Formula & Symmetry & System & measured & Method & Remark & Cell volume per atom [Å³/atom] \\
\hline
Bi & P4/nmm & - & Bi (R-3m): volume 35.07 Å³/atom (78 K, diffraction) & SCAN & doubtful & 34.0 \\
ordered PbGe$_{0.5}$Si$_{0.5}$ & C222 & - & - & DFT-PBEsol & - & 24.2 \\
TaGe$_{2}$ & I4/mmm & - & TaGe2 (P6222): volume 15.79 Å³/atom (diffraction) & PET-OMat-S (machine-learned potential) & - & 16.5 \\
GeTeO$_{4}$ & Cmmm & - & - & DFT (LDA) & - & 11.6 \\
CsScMn$_{2}$F$_{10}$ & Pmma & - & - & PBE+U & - & 14.5 \\
BaBe$_{2}$FeO$_{4}$ & P$\bar{6}$2c & - & - & PBE+U & - & 12.5 \\
rock-salt HfN & Fm$\bar{3}$m & - & volume 11.53 Å³/atom (diffraction) & DFT (r2SCAN) & - & 11.5 \\
fluorite-type Al2Cu & Fm-3m & at 20 GPa & Al2Cu (I4/mcm) at ambient pressure: volume 14.96 Å³/atom (diffraction) & PBE+D3 & - & 13.5 \\
ordered Hg$_{0.5}$Zn$_{0.5}$Se$_{0.5}$Te$_{0.5}$ & P2 & (001) plane strained biaxially by -3% & - & DFT-PBEsol & - & 24.3 \\
GaAl2B3As6 & P3m1 & - & - & DFT (LDA) & - & 17.6 \\
KMoS2 & P-1 & +2% uniaxial strain along [100] & - & SevenNet-l3i5 (machine-learned potential) & - & 19.9 \\
EuNi9As5 & P63/mmc & - & - & PBE+U & - & 14.7 \\
trigonal Mg$_{3}$Sb$_{2}$ & - & - & volume 26.18 Å³/atom (diffraction) & DFT-PBE & - & 26.9 \\
delta-MoN & P6$_{3}$mc & - & volume 10.01 Å³/atom (diffraction) & DFT-PBE & - & 10.1 \\
WNi$_{2}$Al & Fm$\bar{3}$m & - & - & DFT-PBE & - & 12.9 \\
zinc-blende CdTe & F-43m & - & volume 34.01 Å³/atom (diffraction) & DFT (r2SCAN) & - & 35.3 \\